Calculated properties

Formula, Symmetry, Case, experimental value, Functional, Remark, Result
cubic Mn3O4, "Fd-3m, #227", -, Mn3O4 (I41/amd): volume = 11.21 Å³/atom (diffraction), DFT-PBEsol, -, volume per atom 9.9 Å³ per atom
Hg2Ag4Cl5Br, P3m1, on the lattice of Au2Ag4Cl5Br, -, DFT-PBE, -, average distance from each atom to its closest neighbor 2.644 Å; mean distance between the Hg site and its first-shell neighbors 2.929 Å
tetragonal PbAu2Ca2, "P4/mbm, #127", +1% [110] uniaxial strain, "unstrained PbAu2Ca2 (P4/mbm): volume = 24.72 Å³/atom (293 K, diffraction)", DFT-PBE, -, volume per atom 25.9 Å³ per atom
monoclinic Ni3RuSi4, "Pm, #6", "biaxial ε∥ = +1%, (001) plane", -, CHGNet 0.3.0 (machine-learned potential), -, "E_strain 0.782 meV atom⁻¹; average in-plane normal stress (+ tensile, − compressive) 1.048 GPa"
tetragonal Al3Co, "P4/mmm, #123", -, -, PET-OMat-S (machine-learned potential), -, volume per atom 13.8 Å³ per atom
PtZrSe2Te2, -, 2D sheet, -, WC, -, "calculated direct gap Eg,dir 0.597 eV"
LiSb2NbO6, P4mm, -, -, GW (G0W0 from PBE), -, "calculated direct gap Eg,dir 1.808 eV"
orthorhombic CrSBr, "Pmmn, #59", spin-unpolarized, -, DFT-HSE06, doubtful: it includes the strain energy of another functional's geometry, energy relative to the FM-initialized state 3256 meV per Cr atom
calcite-type ScBO3, -, lattice parameters set to InBO3 values, -, DFT-PBEsol, -, "calculated direct gap Eg,dir 4.016 eV"
PtMoSe2Te2, -, "2D sheet, lattice parameters set to ZrPtSe2Te2 values", -, DFT-HSE06, -, magnetization M 0.33 Bohr magnetons per atom
monoclinic PbSi2N4, "Cc, #9", -, -, MACE-MPA-0 (machine-learned potential), -, ΔHf -0.22 eV atom⁻¹
SbB2P3, P3m1, -, -, PET-MAD-S 1.6 (machine-learned potential), -, ΔHf -0.07 eV atom⁻¹
Li2CuW2O8, P-1, -3% uniaxial strain along [100], -, DFT-PBE, -, electron effective mass m* 1.09 m₀
tetragonal Ga3As2Sb, "I-4m2, #119", lattice parameters set to Al3As2Sb values, -, HSE03, -, calculated Eg 0.63 eV
C-type Y2O3, -, -, "a = 10.603 Å (cubic), density = 5.04 g/cm³ (bixbyite)", DFT-PBEsol, -, unit-cell edge length a 10.54 Å; density ρ 5.121 g/cm^3; average distance from each atom to its closest neighbor 2.240 Å; distance from yttrium to the closest atom in its first coordination shell 2.237 Å; maximum distance from Y to its first-shell neighbors 2.318 Å
orthorhombic ordered CaMg0.5Hg0.5NI, "Cmm2, #35", -, -, PET-OMat-S (machine-learned potential), -, ΔHf -0.68 eV atom⁻¹
trigonal AlGa2P2As, "P3m1, #156", -, -, DFT-PBEsol, -, "speed of sound (shear waves, polycrystal) 3.445 km s⁻¹; θD from the mean sound velocity 412.7 K"
trigonal ordered In0.5Ga0.5N, "P3m1, #156", -, -, MACE-MPA-0 (machine-learned potential), without LO-TO splitting, highest optical phonon frequency at Γ 634 1/cm
orthorhombic Ni5Co5HfCa, "Cmm2, #35", -, -, DFT (LDA), -, magnetization M 0.68 Bohr magnetons per atom
orthorhombic In2ScN3, "Cmc21, #36", -0.5% [001] uniaxial strain, -, DFT-r2SCAN, -, "calculated direct gap Eg,dir 2.021 eV"
Bi-II, -, -, "Bi (R-3m): volume = 34.99 Å³/atom (4 K, diffraction)", DFT (LDA), -, volume per atom 31.8 Å³ per atom
orthorhombic Ni3CoB2, "Fmm2, #42", +2% [001] uniaxial strain, -, DFT-PBEsol, -, volume per atom 8.5 Å³ per atom
tetragonal ordered Hf0.5Zr0.5O2, "P-4m2, #115", "biaxial ε∥ = +0.75%, (001) plane", -, PET-OMat-S (machine-learned potential), without LO-TO splitting, highest optical phonon frequency at Γ 623 1/cm
cubic AsSe, "Fm-3m, #225", -, AsSe (P21/c): volume = 26.63 Å³/atom (diffraction), DFT-PBE, -, volume per atom 21.9 Å³ per atom
orthorhombic GeAs2S2Te2, "Imm2, #44", -, -, PET-MAD-S 1.6 (machine-learned potential), -, volume per atom 25.2 Å³ per atom
rock-salt MgS, Fm-3m, "+2.25% biaxial strain in the (111) plane, other dimensions held", -, RPBE, -, electron effective mass m* 0.35 m₀
hexagonal CoFe, "P-6m2, #187", lattice parameters set to TiCo values, unstrained CoFe (Pm-3m): ordered moment = 2.9 μB (for Fe), DFT-r2SCAN, -, DOS within ~0.2 eV of EF 0.785 states/eV per atom; Fermi velocity averaged over the Fermi surface 3.443 10⁵ m/s; electron spin polarization in an energy window around EF -66.37 %; max. atomic spin moment ms 3.028 Bohr magnetons
GeSb2Te4, I-4m2, -, "GeSb2Te4 (layered tetradymite-like, R-3m): formation enthalpy = -79.14 kJ/mol (298 K, silver-saturated, extrapolated from 455-505 K, EMF of galvanic cells)", TPSS, doubtful: it includes the strain energy of another functional's geometry, ΔHf -0.01 eV atom⁻¹
high quartz (SiO2), -, -, "SiO2 (quartz, P3121): band gap = 9.0 eV (approximate)", PBEsol+D3(BJ), -, calculated Eg 5.59 eV
monoclinic ordered Ta0.5Nb0.5SbO5, "Pm, #6", "biaxial ε∥ = -1.5%, (100) plane", -, PET-OMAD-S (machine-learned potential), -, "E_strain 7.313 meV atom⁻¹; average in-plane normal stress (+ tensile, − compressive) -5.452 GPa"
monoclinic Ga2InScO6, "Cm, #8", "biaxial ε∥ = +2%, (001) plane", -, DFT-PBEsol, -, electron effective mass m* 0.29 m₀
monoclinic NbTa2SbO10, "Pm, #6", -1% [100] uniaxial strain, -, DFT-PBE, -, maximum distance from Ta to its first-shell neighbors 2.270 Å; mean transverse strain ε_trans 0.109 %